Calculated properties

[DFT-PBE] D022 zirconium trialuminide (#139) (remark: without LO-TO splitting): highest optical phonon frequency at Γ = 332 cm^-1
[DFT-PBEsol] Cs2AgTaS4 (Fddd), +3% uniaxial strain along [100]: cell volume per atom = 32.0 Å3/atom; vs expt.: unstrained Cs2AgTaS4 (Fddd): volume 32.40 Å³/atom (diffraction)
[DFT-HSE06] Rb₂PtI₆ (rubidium hexaiodoplatinate(IV)) (#225), +3% biaxial strain in the (001) plane: computed band gap = 1.16 eV; vs expt.: unstrained Rb2PtI6 (Fm-3m): optical gap 1.33 eV (powder)
[DFT-PBEsol] TaBaSe₂ (#187): ρ = 7.567 g/cc, average nearest-neighbor distance = 2.742 Å, lattice constant a = 3.569 Å, c-axis lattice parameter = 9.474 Å, mean bond length between the Ba site and its 2 nearest neighbours = 3.130 Å
[MACE-MPA-0 (machine-learned potential)] FeIr₆Pd (#123): formation energy from the elements = 0.05 eV/atom
[r²SCAN+SOC] HfZr2WF12 (R-3m), +1.5% uniaxial strain along [1-100]: computed band gap = 0.00 eV
[SevenNet-l3i5 (machine-learned potential)] KLaSn2O6 (P4/mmm): c44 = 71.84 GPa, polycrystalline Poisson's ratio ν (Hill average) = 0.266, isotropic aggregate VP = 6.447 km/s, transverse wave speed cT in a polycrystalline solid = 3.641 km/s, elastic Debye temperature θD = 502.2 K
[PBE+D3(BJ)] ZnSiN₂ (zinc silicon nitride) (#160): lowest zone-center optical phonon frequency (negative if imaginary) = 180.6 cm^-1